Simulation summary

crystal & space group & system & theory & cell volume per atom [Å³ per atom] & measured \\
\hline
BaAu$_{2}$SiSe$_{4}$ & I222 & - & LAK & 29.6 & - \\
L10 TiIr & - & -1.6% uniaxial strain along [110] & DFT (r2SCAN) & 14.8 & unstrained TiIr (P4/mmm): volume = 14.74 Å³/atom (diffraction) \\
MgErIr$_{4}$ & F-43m & - & hybrid DFT (HSE06) & 16.9 & - \\
TaCoNi & Cmcm & - & DFT (r2SCAN) & 12.7 & - \\